Computed values

Task: estimate the r2SCAN meta-GGA result for Tb₂TiAl₉(113) surface (space group #123).
Answer: work function φ 4.10 eV

Q: What does the study of a defect (r2SCAN, against HSE06's band edges) give for a S interstitial (Sᵢ) in GaAlSbAs (space group #160)?
A: The formation energy of the defect with the Fermi level at mid-gap, under growth conditions that favour it is 2.18 eV and the formation energy of the interstitial with the Fermi level at midgap, referenced to the pure element is 0.65 eV.

Task: estimate the PBE0 result for Ca₃La₂Ag₂ZrF₁₈ (space group #143) (non-spin-polarized).
Answer: calculated E_g 6.73 eV

Q: What does r2SCAN meta-GGA give for a neutral vacancy on the N sublattice (VN) in zirconium(IV) nitride (space group #62) (in the nitrogen-rich limit)?
A: The E_f is 2.86 eV.

Q: What does r2SCAN meta-GGA give for Pd₃Ag(114) surface (space group #139)?
A: The γ_surf is 1.36 J m-2.

Q: What does RPBE give for GaSn₂Bi(001) surface (space group #122) (remark: relaxed again to a volume 10% larger than its try's)?
A: The RPBE adsorption energy of H is 0.26 eV.

Q: What does r2SCAN meta-GGA give for Cs₁₆Hg₇CdI₈Br₂₄(221̄) surface (space group #8)?
A: The γ_surf is 0.09 J m-2.

Q: What does r2SCAN meta-GGA give for Rh₂ZrGa(112) surface (space group #139)?
A: The γ_surf is 1.70 J m-2.

Q: What does r2SCAN meta-GGA give for Nb2SiC (space group P63/mmc)?
A: The calculated E_g is 0.00 eV.

Q: What does r2SCAN meta-GGA give for a dilute Mo impurity in FeB-type zirconium monosilicide?
A: The Mo solution enthalpy is 0.11 eV, the Mo solution enthalpy at saturation is 1.11 eV, the lattice volume change per dissolved molybdenum atom is -8.2 Å³ and the solute–vacancy binding energy of molybdenum is 0.36 eV.

Task: estimate the r2SCAN meta-GGA result for RbBSe₃ (space group #14).
Answer: V/N 27.7 Å3/atom
Measurements on it find a volume of 26.77 Å³/atom (diffraction).

Q: What does r2SCAN+rVV10 give for Y₂ZrN (space group #71)?
A: The K_0 is 83 GPa.